DFT results

[DFT (PBEsol)] TaNiB2 in Pnma, (001) surface, 8.1 Å film: electron work function = 4.95 eV
[DFT (PBE)] ZnAuGe2 in Pmn21, (100) surface, 6.0 Å film: ⟨dNN⟩ = 2.564 Å, slab thickness between the outermost nuclei = 4.874 Å, minimum atomic pair distance r_min = 2.501 Å
[DFT (PBEsol)] fcc aluminum, (001) face, thickness t = 10.0 Å: ⟨dNN⟩ = 2.838 Å, slab thickness between the outermost nuclei = 8.204 Å, minimum atomic pair distance r_min = 2.838 Å
[DFT (PBEsol)] CaCdAsBr in P-6m2, (11-20) face, thickness t = 4.8 Å: ⟨dNN⟩ = 2.681 Å, slab thickness between the outermost nuclei = 3.008 Å, minimum atomic pair distance r_min = 2.550 Å
[revPBE] TiVC2 in R-3m: DOS within ~0.4 eV of EF = 0.401 states/eV per atom
[HSE06@PBE] CdZn2S2Se in Imm2, (100) face, thickness t = 4.0 Å: calculated VBM–CBM gap = 3.29 eV
[LAK] RbTlO in P4/nmm, (100) surface, 12.7 Å film (remark: doubtful: it includes the strain energy of another functional's geometry): E_surf = 0.29 J m⁻²
[DFT (PBEsol)] CsKS3 in Cmc21: CBM effective mass = 0.70 m_e
[DFT (PBEsol)] zinc germanium nitride in P3m1, H_i (q = 0) center, 36-site supercell: largest displacement of a host atom = 0.236 Å
[DFT (PBEsol)] Ru2FePb in Fm-3m, (110) surface, 8.8 Å film: calculated VBM–CBM gap = 0.00 eV
[DFT (PBE)] ordered MgSe0.5S0.5 in P4/mmm: εs = 21.0
[DFT-LDA] PtAgPb in Imma: calculated VBM–CBM gap = 0.00 eV
[DFT (PBEsol)] Cu3In2GaS3Se3 in P31m: ΔEf = -0.39 eV per atom
[DFT (PBEsol)] YSc2InN4 in I4/mmm: calculated VBM–CBM gap = 0.60 eV
[LAK] GaAl2Sb3 in Imm2, (010) surface, 6.5 Å film: ionization potential (IP) = 4.93 eV
[r2SCAN meta-GGA] ordered CrMo0.25W0.75N2 in P-3m1 (remark: doubtful): mean atomic volume = 9.1 Å³/atom
[DFT (PBE)] NiAs-type chromium monotelluride, (11-20) face, thickness t = 8.2 Å: electron work function = 4.29 eV
[DFT (PBEsol)] Ag2CuSn in P21/m, (010) face, thickness t = 9.1 Å: ⟨dNN⟩ = 2.702 Å, slab thickness between the outermost nuclei = 7.097 Å, minimum atomic pair distance r_min = 2.637 Å
[r2SCAN+D4] β-gallium(II) selenide in P63/mmc, 2D sheet, 1L nanosheet: calculated Eg^dir = 2.625 eV [experimental value: bulk GaSe (P63/mmc): smallest direct gap 1.97 eV (powder, diffuse reflectance)]
[MACE-MPA-0 (machine-learned potential)] GaAlO3 in R3c, (11-20) face, thickness t = 9.8 Å: E_surf = 1.57 J m⁻²
[HSE06@PBE] ZnGeCl6, sheet: E_vac − E_CBM = 4.91 eV
[DFT (PBE)] VZrCN in P3m1: DOS within ~0.4 eV of EF = 0.641 states/eV per atom, spin polarization around the Fermi energy = -0.43 %, maximum atom-resolved spin moment = 0.333 μB
[DFT (PBEsol)] ordered Cs0.5Rb0.5ReN2F2 in C2: mean atomic volume = 17.8 Å³/atom
[PBE0@PBE] Zn2SSe in R3m, (11-20) surface, 7.8 Å film: calculated Eg^dir = 3.978 eV
[PET-MAD-S 1.6 (machine-learned potential)] In3Sb3Se4S2Te3, 2D sheet: ΔEf = -0.42 eV per atom
[DFT (PBEsol)] Sc2InGaO6 in R3: mean atomic volume = 11.3 Å³/atom
[DFT (PBE)] Na4IrO4 in I4/m: lattice parameter a = 7.262 Å, cell parameter along the c axis = 4.762 Å, theoretical density = 4.605 g/cc, ⟨dNN⟩ = 2.101 Å, minimum atomic pair distance r_min = 1.938 Å [experimental value: a = 7.184, c = 4.725 Å (tetragonal, 300 K, powder XRD)]
[DFT (PBE)] Rb2HfI2Cl4 in I4/mmm (remark: doubtful): CBM effective mass = 1.69 m_e
[PET-OMAD-S+D3(BJ) (machine-learned potential)] ordered Sn0.5Ge0.5Se2 in C2/m: bulk modulus B = 48 GPa
[PET-OMat-S (machine-learned potential)] full-Heusler Co2FeAl: mean atomic volume = 11.5 Å³/atom
[DFT (PBE)] ZrTiN in Pmn21, (100) face, thickness t = 4.8 Å: DOS within ~0.2 eV of EF = 1.021 states/eV per atom
[HSE06 hybrid DFT] Pb2SSe in R-3m, (11-20) surface, 10.6 Å film: ionization potential (IP) = 4.68 eV